Calculated properties

Cd1 Li4 P2 (space group R-3m, No. 166), (11-20) slab, t_film = 8.7 Å by HSE06@PBE => conduction band minimum below the vacuum level 3.1 eV
S1 Se1 Ti1, phosphorus incorporated on the sulfur sublattice in a sheet, 1 out of 12 by DFT-PBEsol => computed gap between the highest occupied and lowest unoccupied levels 0.000 eV
MgZn (space group Pmmn) by WC => near-Fermi-level density of states (DOS, window half-width ≈ 0.2 eV) 0.308 states/eV per atom, mean Fermi speed 10.06 10⁵ m/s
Fe3 Ni2 (space group C2/m, No. 12) by EAM (force field) => K0 212 GPa [experiment: Fe0.60Ni0.40 (alloy, Fm-3m): bulk modulus 129 GPa (paramagnetic-state modulus)]
1T-platinum ditelluride by PET-MAD-S 1.6 (machine-learned potential) (remark: doubtful: it relaxed to a cell whose proportions differ from the given one's by over 8%) => atomic volume 27 Å³/atom [experiment: volume 24.43 Å³/atom (diffraction)]
Pb1 S2 Se2 Ti1 (space group P3m1, No. 156), antimony incorporated on the lead sublattice, 1 out of 4 by rev-vdW-DF2 => unit-cell parameter a 3.679 Å, c 11.89 Å, average distance from the impurity site to the 6 nearest atoms 2.628 Å, ΔV_atom/V_atom -0.113 %
CsSrCl3 (space group Cm) by LAK (remark: doubtful) => formation energy per atom -2.7 eV atom⁻¹
ordered Ga0.2Al0.8P (space group I-4, No. 82), (1 0 0) slab, t_film = 4.4 Å by PBEsol+D3(BJ) => conduction band minimum below the vacuum level 5.1 eV
Pt1 Si2 Ti1 (space group Pmn21, No. 31), (1 0 0) slab, t_film = 4.0 Å by MACE-MPA-0 (machine-learned potential) => E_surf 1.2 J/m^2
In2GaN3 (space group P3m1), (11-20) surface, 5.1 Å film by DFT-PBE => VBM depth below vacuum 5.1 eV
pyrite-type palladium diarsenide, neutral palladium on the arsenic site, calculated in a cell of 24 atoms by DFT (LDA) => average outward displacement of the defect's nearest neighbors -0.009 Å, displacement d_max of the most displaced host atom 0.370 Å
silicon disulfide (space group P21/c, No. 14) by PBE+D3(BJ) => computed max. energy gap near EF 2.915 eV, computed gap between the highest occupied and lowest unoccupied levels 2.915 eV
Cd2 Hg1 S1 Se4 Zn2 (space group Cm, No. 8) by DFT-PBEsol => atomic volume 26 Å³/atom
Al3 Ga1 In4 N8 (space group Pm, No. 6) by DFT (LDA) => electron effective mass 0.17 m_e
Fe2 Ni1 (space group P-3m1, No. 164), (10-11) slab, t_film = 7.9 Å by DFT-PBE => near-Fermi-level density of states (DOS, window half-width ≈ 0.2 eV) 1.090 states/eV per atom, degree of spin polarisation around EF -69.23 %, maximum atom-resolved spin moment 2.840 Bohr magnetons
As1 Hg1 K1 (space group P63/mmc, No. 194) by DFT-r2SCAN => unit-cell parameter a 4.562 Å, c 9.950 Å [experiment: a = 4.506, c = 9.976 Å (diffraction)]
α-cristobalite silica (space group P41212, No. 92), (1 0 0) slab, t_film = 7.6 Å by DFT-PBEsol => VBM depth below vacuum 8.0 eV [experiment: SiO2 (amorphous): ionisation energy 9.4 eV]
B6 Ti1 W2 (space group R-3m, No. 166), neutral missing tungsten atom, calculated in a cell of 36 atoms by DFT-r2SCAN => average outward displacement of the defect's nearest neighbors -0.057 Å, displacement d_max of the most displaced host atom 0.133 Å
Cu2 O3 Sr1 (space group Pmmn, No. 59), (1 0 0) slab, t_film = 4.0 Å by r²SCAN+D4 => VBM depth below vacuum 4.5 eV
Fe1 Ni1, slab model of the (110) surface, parent-cubic {100} orientation, thickness of about 9 Å, with replacement of the outermost iron by copper by DFT-PBEsol => magnetic moment per atom 1.1 μB/atom
ordered Ga0.5Al1.5O3 (space group R3, No. 146), germanium incorporated on the aluminum sublattice (site 2 of 3), 1 out of 12 by DFT-PBEsol => total magnetization of the cell 0.924 Bohr magnetons, maximum atom-resolved spin moment 0.318 Bohr magnetons
BST50 (space group Fm-3m, No. 225) by DFT-r2SCAN (remark: doubtful: it includes the strain energy of another functional's geometry) => ΔE_mix vs. Pm-3m SrTiO3 and Pm-3m BaTiO3 8.267 meV per atom
rhombohedral bismuth triiodide by PBE+D3(BJ) => computed band gap 2.3 eV [experiment: band gap 1.73 eV]
ordered Sc0.5In0.5N (space group P3m1, No. 156), (11-20) slab, t_film = 5.3 Å by DFT-PBEsol => mean distance to the closest neighbouring atom 2.046 Å, vertical distance between the film's topmost and bottommost nuclei 3.584 Å, closest atom–atom distance 1.998 Å
LaSi2NbO8 (space group I-4m2), (100) surface, 3.4 Å film by DFT-PBE => conduction band minimum below the vacuum level 5.3 eV
C1 Cr2 N1 Nb2 (space group P21/m, No. 11), (0 1 0) slab, t_film = 4.6 Å by DFT-PBEsol (remark: doubtful) => E_surf 3.3 J/m^2
In2AlSb2As (space group P3m1) by MACE-MPA-0 (machine-learned potential) => atomic volume 32 Å³/atom
NiB (space group Cmcm), (001) surface, 7.4 Å film by DFT-PBEsol => near-Fermi-level density of states (DOS, window half-width ≈ 0.2 eV) 0.330 states/eV per atom
Hf3 N6 Ti2 Zr1 (space group P-1, No. 2) by DFT-r2SCAN => unit-cell parameter a 3.152 Å, lattice parameter b 5.446 Å, c 8.325 Å
WMoSe3Te (space group P3m1), Sb substituting for Te (next to 3 Mo), 1 in 6 by SevenNet-0 (machine-learned potential) (remark: doubtful: it includes the strain energy of another functional's geometry) => substitutional energy 0.4 eV
Ag1 Cr1 S1 Se1 (space group R3m, No. 160), antimony incorporated on the selenium sublattice, 1 out of 7 by PET-OMat-S (machine-learned potential) => substitutional energy 1.4 eV
Ge3 N8 Si1 Sn2 (space group R-3m, No. 166) by DFT-PBE => formation energy per atom 0.0 eV atom⁻¹